Calculated properties

[LDA] orthorhombic CaCl2 in Pnnm: V/N = 25.7 A^3/atom; vs experiment: volume = 28.09 Å³/atom (diffraction)
[revTPSS] MgGeN₂ in P2₁/c, under biaxial strain of +1% in the (010) plane: V/N = 12.4 A^3/atom
[PBE] TaW₄GeSi₉ in I4mm: V/N = 14.1 A^3/atom
[GFN1-xTB (tight binding)] SnGe₃ in R3m, under biaxial strain of -1% in the (0001) plane: V/N = 25.9 A^3/atom
[CHGNet 0.3.0 (machine-learned potential)] antifluorite Mg₂Pb: V/N = 27.9 A^3/atom; vs experiment: volume = 26.62 Å³/atom (diffraction)
[PBEsol] ScAl₂N₃ in P6₃mc: V/N = 11.6 A^3/atom
[r²SCAN+D4] Ga₃AlO₆ in R3: V/N = 9.3 A^3/atom
[SevenNet-l3i5 (machine-learned potential)] Mg₂Ti₃O₈ in P6₃mc: V/N = 11.2 A^3/atom
[PBE] rock salt GeTe: V/N = 27.9 A^3/atom; vs experiment: volume = 27.27 Å³/atom (diffraction)
[PBEsol] CdP₄ in P2₁/c, +2.25% strain applied along the [001] axis: V/N = 20.3 A^3/atom; vs experiment: unstrained CdP4 (P21/c): volume = 20.67 Å³/atom (diffraction)
[SevenNet-l3i5 (machine-learned potential)] WMo₂N₃ in P6̄m2, -2% strain applied along the [0001] axis: V/N = 10.2 A^3/atom
[LDA] Zr₃Ag₃Sn₂ in P4mm: V/N = 19.3 A^3/atom
[PBEsol] Ge2BiSb3S8 in C222: V/N = 22.9 A^3/atom
[PET-OMat-S (machine-learned potential)] WMoCo6 in P-6m2, +1% biaxial strain in the (0001) plane: V/N = 11.6 A^3/atom
[PBE] fcc Rh: V/N = 14.1 A^3/atom; vs experiment: volume = 13.75 Å³/atom (diffraction)
[LDA] Cu4ICl3 in P-43m: V/N = 19.8 A^3/atom
[r²SCAN+D3(BJ)+SOC] WMoS₄ in P3̄m1: V/N = 17.9 A^3/atom
[PBE] Co₂NiSn₂S₂ in C2/m, +2% strain applied along the [001] axis: V/N = 16.3 A^3/atom
[PBEsol] In₂GaAlO₆ in P6̄m2: V/N = 11.2 A^3/atom
[PET-OMat-S (machine-learned potential)] Rb₄Au₇Sn₂ in R3̄m, +1.5% strain applied along the [0001] axis: V/N = 32.0 A^3/atom; vs experiment: unstrained Rb4Au7Sn2 (R-3m): volume = 29.88 Å³/atom (diffraction)
[PET-OMat-S (machine-learned potential)] FeCo₃PtNi₃ in P4mm, +2% strain applied along the [001] axis: V/N = 11.6 A^3/atom
[RPBE] HgCdSe2 in P3m1: V/N = 31.7 A^3/atom
[PET-MAD-S 1.6 (machine-learned potential)] Ta₂GaC MAX phase, -0.5% strain applied along the [0001] axis: V/N = 14.1 A^3/atom
[PET-OMat-S (machine-learned potential)] MoWRu₄Co₂ in P6̄m2, under biaxial strain of +1% in the (0001) plane: V/N = 13.9 A^3/atom
[LDA] macedonite (PbTiO₃), under biaxial strain of -1.5% in the (001) plane: V/N = 12.3 A^3/atom; vs experiment: unstrained PbTiO3 (P4mm): volume = 12.68 Å³/atom (298 K, diffraction)
[PBEsol] GaAl₃As₄ in Pmm2: V/N = 23.0 A^3/atom
[WC] BaNiS2 in P4/nmm, +2% uniaxial strain along [001]: V/N = 21.1 A^3/atom; vs experiment: unstrained BaNiS2 (P4/nmm): volume = 21.82 Å³/atom (diffraction)
[PBEsol] CeC₃O₆H₃ in R3m, under biaxial strain of +2% in the (0001) plane: V/N = 10.4 A^3/atom; vs experiment: unstrained CeC3O6H3 (R3m): volume = 10.49 Å³/atom (296 K, diffraction)
[AM05] Cd₄SSe₃ in P3m1: V/N = 27.8 A^3/atom
[rev-vdW-DF2] AlBP₂ in C2/m, at 2 gigapascals: V/N = 14.3 A^3/atom
[PBE+D2] ZnSiN₂ in P3m1, at 9 gigapascals: V/N = 10.1 A^3/atom
[EAM (force field)] TaAl in P-6m2 (remark: doubtful: it relaxed to a cell whose proportions differ from the given one's by over 8%): V/N = 17.6 A^3/atom